Calculated properties

DFT (PBE) run on ordered Ba0.5Sr0.5TiO3 in Imm2, uniaxial [100] strain of +2.4% finished: calculated smallest direct gap = 2.166 eV [experimental value: Ba0.5Sr0.5TiO3 (alloy, Pm-3m): smallest direct gap = 3.96 eV (film, optical transmittance)]
HSE06@PBE run on Pb2AlNbO6 (lead aluminum niobium oxide) in Pmm2, biaxially strained by +1.5% in the (001) plane finished: calculated smallest direct gap = 2.565 eV
HSE03 run on Ge2As2Te5 in P-3m1, biaxially strained by +1.2% in the (0001) plane finished: calculated smallest direct gap = 0.538 eV
WC run on LiGaO2 in P63/mmc finished: calculated smallest direct gap = 3.053 eV [experimental value: LiGaO2 (Pna21): band gap = 5.2 eV]
revPBE run on K2CuLaCl6 (potassium copper lanthanum chloride) in Fm-3m, at 8 GPa finished: calculated smallest direct gap = 2.755 eV
DFT-LDA run on ScGe2SbTe5 in P3m1, +1.5% (0001) biaxial strain, out-of-plane dimension fixed finished: calculated smallest direct gap = 0.490 eV
r2SCANh run on ordered SrZr0.5Ti0.5O3 in I4/m, at 2 GPa finished: calculated smallest direct gap = 3.934 eV
DFT (PBEsol) run on Y2In3AlN6 in Cm finished: calculated smallest direct gap = 0.646 eV